DFT results

Within PBE+D3(BJ), a 2D sheet of WMo$_{2}$SnTe$_{8}$ (in-plane uniaxial ε = +2.25%, ⊥ shortest lattice translation) is found to have a lattice constant a of 3.476 Å, a b of 6.407 Å, an average nearest-neighbour interatomic distance of 2.775 Å, an out-of-plane distance between the outermost atoms of 11.18 Å, a minimum first-shell distance around Sn of 2.912 Å and a first-shell Sn bond distance (max.) of 3.476 Å. Experiment gives ZnS (zinc blende, F-43m) a band gap of 3.68 eV (direct, bulk). Within r2SCAN, rock-salt ZnS (Fm-3m) (remark: doubtful: the gap is so narrow that the bands may be crossed or inverted) is found to have a theoretical smallest valence-to-conduction band gap at the same k-point of 2.889 eV. A 2D sheet of ordered Hf$_{0.75}$Ti$_{0.25}$S$_{2}$ (ε$_{biax}$ = -1% in plane) was studied in MACE-MPA-0+D3(BJ) (machine-learned potential) (remark: without LO-TO splitting), where its maximum zone-center phonon frequency (no LO-TO splitting) equals 352 cm-1. TiZrMoSi$_{6}$ (No. 3) was studied in PET-MAD-S 1.6 (machine-learned potential) (remark: without LO-TO splitting), where its maximum zone-center phonon frequency (no LO-TO splitting) equals 391 cm-1. FeNi$_{7}$ (No. 65) (under uniaxial strain of +2.4% in the [001] direction, other dimensions fixed) was studied in PET-OMat-S (machine-learned potential), where its strain energy E$_{s}$ equals 6.077 meV per atom and its uniaxial stress (tension positive) equals 7.178 GPa. CdSnSe$_{2}$ (No. 187) was studied in rVV10, where its N(E) within ~0.2 eV of E$_{F}$ equals 0.355 states/eV per atom. V6CN2 (P312) was studied in SevenNet-0 (machine-learned potential), where its C$_{44}$ equals 89.34 GPa, its polycrystalline Poisson's ratio ν (Hill average) equals 0.358, its aggregate compressional wave velocity V$_{P}$ equals 7.431 km/s, its polycrystalline shear wave velocity equals 3.492 km/s and its Debye temperature (elastic) equals 532.3 K. InScAlN$_{3}$ (No. 156) was studied in PET-MAD-S 1.6 (machine-learned potential), where its bulk modulus K equals 217 GPa. Ni3Ag (Fm-3m) was studied in PET-OMat-S (machine-learned potential) (remark: without LO-TO splitting), where its maximum zone-center phonon frequency (no LO-TO splitting) equals 233 cm-1. LaNbO4 (P-4m2) was studied in r2SCAN (remark: doubtful), where its conduction-band effective mass equals 0.73 m_0. K$_{2}$Si$_{2}$O$_{5}$ (No. 88) was studied in PBE+D3 (remark: doubtful), where its directional harmonic mean hole mass ⟨1/m$_{h}$*⟩⁻¹ equals 5.491 m_0. CsScHf$_{2}$O$_{6}$ (No. 38) was studied in MACE-MPA-0+D3(BJ) (machine-learned potential), where its bulk modulus K equals 136 GPa. Lu$_{8}$Te (No. 189) (uniaxial [11$\bar{2}$0] strain of -1%) was studied in r2SCAN+SOC, where its N(E) within ~0.2 eV of E$_{F}$ equals 0.835 states/eV per atom. MgZrO$_{3}$ (No. 148) (P = 3 GPa) was studied in PBE, where its theoretical E$_{gap}$ equals 4.64 eV. WZrS$_{2}$Se$_{2}$ (No. 156) was studied in rev-vdW-DF2, where its volume equals 21.3 Å3/atom. Within r2SCAN, a 2D sheet of GeBiGaTe$_{4}$ is found to have a N(E) within ~0.2 eV of E$_{F}$ of 0.348 states/eV per atom. MoSTe (No. 160) (-1.2% isotropic strain within the (0001) plane) was studied in GW (G0W0@PBEsol), where its theoretical smallest valence-to-conduction band gap at the same k-point equals 1.511 eV. Within optB88-vdW, TaAs (P-6m2) (+1.5% biaxial strain in the (0001) plane) is found to have a N(E) within ~0.2 eV of E$_{F}$ of 0.168 states/eV per atom, a Fermi velocity averaged over the Fermi surface of 3.694 10⁵ m/s, a strain energy E$_{s}$ of 5.768 meV per atom and an avg. in-plane stress (+ = tension) of 3.346 GPa. Within GFN1-xTB (tight binding), Ge$_{7}$C (No. 156) is found to have a N(E) within ~0.2 eV of E$_{F}$ of 0.124 states/eV per atom, a C$_{11}$ of 92.51 GPa, a C$_{12}$ of 112.8 GPa, a C$_{13}$ of 56.31 GPa, a C$_{33}$ of 159.0 GPa and a C$_{44}$ of 24.09 GPa. Within r2SCAN, NbWMo2S8 (Cm) (at 4.5 GPa) (remark: doubtful) is found to have a N(E) within ~0.4 eV of E$_{F}$ of 0.225 states/eV per atom. Within PBEsol, V4Co4N (Imm2) (-3% uniaxial strain along [010]) is found to have a magnetization M of 0.14 μB/atom. Within PET-OMAD-S (machine-learned potential), Li$_{6}$PBi (No. 187) (-1.5% isotropic strain within the (0001) plane) is found to have a strain energy E$_{s}$ of 2.369 meV per atom and an avg. in-plane stress (+ = tension) of -1.491 GPa. Within LDA, ZrTiGe2 (R-3m) is found to have a volume of 17.8 Å3/atom. Y$_{3}$InN$_{4}$ (No. 221) was studied in r2SCAN, where its volume equals 14.3 Å3/atom. W$_{2}$MoGeSi$_{5}$ (No. 8) was studied in PBE, where its volume equals 14.0 Å3/atom. In the lab, Pd (Fm-3m) shows a volume of 14.71 Å³/atom (diffraction). Within r2SCAN, Pd is found to have a volume of 15.1 Å3/atom. Within LAK, ScInN2 (R-3m) (+2% biaxial strain in the (0001) plane) is found to have a strain energy E$_{s}$ of 12.72 meV per atom and an avg. in-plane stress (+ = tension) of 8.497 GPa. A sheet of GaS was studied in PBE+D3(BJ), where its electron affinity equals 3.94 eV. ScPbPI2 (P-6m2) was studied in rVV10, where its directional harmonic mean hole mass ⟨1/m$_{h}$*⟩⁻¹ equals 0.659 m_0. ordered Mg$_{0.5}$Zn$_{0.5}$O (No. 156) (+1% isotropic strain within the (0001) plane) was studied in PBEsol, where its strain energy E$_{s}$ equals 1.323 meV per atom and its avg. in-plane stress (+ = tension) equals 1.891 GPa. Within Stillinger-Weber (force field), ordered CdS$_{0.5}$Te$_{0.5}$ (No. 115) (+1% isotropic strain within the (110) plane) is found to have a volume of 29.4 Å3/atom. Within PBE, Mn2AuIn (P4/mmm) (-1% biaxial strain in the (110) plane) is found to have a magnetization M of 0.00 μB/atom.